Within HSE06 hybrid DFT, Ga₂ZnSe₂ in R3̄m, No. 166 (remark: doubtful: it relaxed to a cell whose proportions differ from the given one's by over 8%) is found to have a theoretical smallest direct gap of 1.874 eV and a hole mass (harmonic mean over directions) of 0.659 m_e.

Within DFT (PBEsol), TaHfCN in Pmma, No. 51 is found to have a phonon-limited resistivity at 300 K of 25.9 μΩ cm.

Experiment gives Ti (Im-3m) a density of 4.4 g/cm³ (β, bcc, high-temperature phase) and a = 3.32 Å (β, bcc, above 880 C). β-Ti was studied in DFT (PBEsol), where its density equals 4.806 g/cm³, its mean distance to the nearest neighbour equals 2.780 Å, its lattice constant a equals 3.210 Å and its mean distance from the Ti site to its 8 nearest neighbours equals 2.780 Å.

TiLiNO in P6̄m2, No. 187 was studied in rMS-RPBEl (remark: doubtful), where its electron effective mass equals 0.73 electron masses.

Within OFR2, Ti₅Sc in P6̄2m, No. 189 is found to have a volume of 18.0 Å³ per atom.

Within r2SCAN meta-GGA, M-type TaLuO₄ (remark: without LO-TO splitting) is found to have a highest zone-center phonon of 824 cm⁻¹.

MoAu in Pmmn was studied in DFT (PBEsol), where its volume equals 16.2 Å³ per atom.

Within DFT-LDA, CdMg3O4 in Cmmm is found to have a static dielectric constant of 13.6.

RbKZn2As2 in P-3m1 was studied in PET-OMat-S (machine-learned potential), where its lowest optical phonon at the zone centre (negative if imaginary) equals 43.16 cm⁻¹, its mean lattice thermal conductivity at 300 K equals 2.719 W/(m K), its lattice thermal conductivity across the c axis at 300 K equals 3.580 W/(m K), its lattice thermal conductivity along the c axis at 300 K equals 0.996 W/(m K) and its mean lattice thermal conductivity at 300 K with a single isotope of each element equals 2.762 W/(m K).

Au₂IrIn₃ in P4/mmm, No. 123 was studied in r2SCAN meta-GGA, where its formation energy equals -0.09 eV per atom.

WHg₃N₄ in I4̄2m, No. 121 was studied in PET-OMAD-S (machine-learned potential), where its volume equals 15.6 Å³ per atom.

When unstrained Bi2O3 (P-421c) is measured, the volume is 16.88 Å³/atom (diffraction). Within DFT (PBEsol), HP-Bi2O3 in P31c (+1.6% biaxial strain in the (0001) plane) is found to have a volume of 15.9 Å³ per atom.

SnGeO4 in Pmn21 was studied in r2SCAN meta-GGA, where its lowest optical phonon at the zone centre (negative if imaginary) equals 122.9 cm⁻¹, its mean lattice thermal conductivity at 300 K equals 22.67 W/(m K) and its mean lattice thermal conductivity at 300 K with a single isotope of each element equals 23.42 W/(m K).

CaRuAs in P-6m2 was studied in SevenNet-l3i5 (machine-learned potential) (remark: without LO-TO splitting), where its highest zone-center phonon equals 296 cm⁻¹.

Within r2SCAN meta-GGA, VNbTiN₃ in Cm, No. 8 is found to have a volume of 9.7 Å³ per atom.

Within r2SCAN meta-GGA, Cu₂LuLaO₂Se₂ in P4mm, No. 99 ((100) in-plane biaxial strain of -1%) is found to have a volume of 16.7 Å³ per atom.

Within HSE12s+SOC, Bi₃AlIn₂ in Cm, No. 8 is found to have a density of states within about 0.2 eV of the Fermi level of 0.410 states/eV per atom.

RbFe2As2 in I4/mmm was studied in DFT-LDA (remark: doubtful: it relaxed to a cell whose proportions differ from the given one's by over 8%), where its volume equals 18.9 Å³ per atom.

Within DFT-LDA, Mo₄GeSi₇ in Pmm2, No. 25 is found to have a volume of 13.3 Å³ per atom.

CuAuSrGe₂ in I4̄m2, No. 119 ((001) in-plane biaxial strain of +0.75%) was studied in HSE12 (remark: without LO-TO splitting), where its highest zone-center phonon equals 227 cm⁻¹.

Within DFT-LDA, GaZn₃O₄ in I4̄2m, No. 121 is found to have a formation energy of -1.61 eV per atom.

Within HSE06 hybrid DFT, In₂ZnCu₂S₅ in Cm, No. 8 is found to have a formation energy of -0.70 eV per atom.

CSi₇ in R3, No. 146 was studied in r2SCAN meta-GGA, where its volume equals 15.9 Å³ per atom.

Cr3Si-type Nb₃Si ((001) in-plane biaxial strain of +3%) was studied in LDA+SOC, where its density of states within about 0.2 eV of the Fermi level equals 1.303 states/eV per atom.

Within HSE06 hybrid DFT, Pt₂Nb₃ in I4/mmm, No. 139 is found to have a formation energy of -0.62 eV per atom.

Within r²SCAN0, stannite SnHgCu₂Te₄ is found to have a theoretical band gap of 1.09 eV.

Within r2SCAN meta-GGA, Hg₃MgSe₄ in Pm3̄m, No. 221 is found to have a density of 8.491 g/cm³, a mean distance to the nearest neighbour of 2.845 Å, a lattice constant a of 5.690 Å, a mean distance from Mg to its 6 nearest neighbours of 2.845 Å and a mean distance from Hg to its 6 nearest neighbours of 2.845 Å.

Within r2SCAN meta-GGA, Ir5Ni in P4/mmm (+2% biaxial strain in the (110) plane) is found to have a lowest optical phonon at the zone centre (negative if imaginary) of 67.94 cm⁻¹.

ZnCd₄S₄Te in Imm2, No. 44 was studied in DFT (PBEsol), where its formation energy equals -0.59 eV per atom.

When unstrained WS2 (P63/mmc) is measured, the smallest direct gap is 1.97 eV (spectroscopic ellipsometry). 2H-WS2 in P63/mmc (+1.5% biaxial strain in the (0001) plane) was studied in HSE06+D3(BJ), where its theoretical smallest direct gap equals 2.026 eV.

AlGaCaSe₂S₂ in P2₁, No. 4 ((010) in-plane biaxial strain of -1.6%) was studied in DFT-LDA, where its energy relative to the unstrained cell equals 1.999 meV/atom and its mean in-plane stress, positive in tension equals -1.360 GPa.

TaAlCaSrO₆ in F4̄3m, No. 216 was studied in r2SCAN meta-GGA (remark: doubtful), where its hole mass (harmonic mean over directions) equals 1.151 m_e.